## BeCdO2 (I-42d), -1% uniaxial strain along [100]
PBEsol results
energy relative to the unstrained cell: 0.439 meV/atom
uniaxial stress, positive in tension: -1.303 GPa

## Si10GeC (No. 8)
PET-OMat-S (machine-learned potential) results
shear modulus (Hill average): 60.05 GPa
Young's modulus (Hill average): 147.5 GPa
highest zone-centre vibration of the computed cell: 673.1 cm⁻¹
energy of mixing from Si5C and Si5Ge in the P3m1 structure: -2.615 meV/atom
Poisson's ratio (Hill average): 0.228
Vickers hardness (empirical estimate): 9.068 GPa

## InPbTe (R-3m)
LDA results
remark: without LO-TO splitting
top optical phonon: 174 cm-1

## rhombohedral AlLaO3, +2% uniaxial strain along [11-20]
HSE06 results
theoretical smallest direct gap: 5.011 eV
measured: unstrained AlLaO3 (R-3c): band gap 5.6 eV (single crystal, optical measurement)

## chalcopyrite GaCuSe2 (No. 122), +0.5% biaxial strain in the (100) plane
HSE06 results
theoretical band gap: 1.34 eV
measured: unstrained GaCuSe2 (I-42d): band gap 1.6 eV

## Sc2O2Te (No. 164)
PBEsol results
bulk modulus: 120 GPa

## HgMgC4N4S4 (No. 82)
r2SCAN+SOC results
volume: 20.4 Å³/atom

## SrAg2S2 (P-3m1)
LDA results
remark: without LO-TO splitting
top optical phonon: 271 cm-1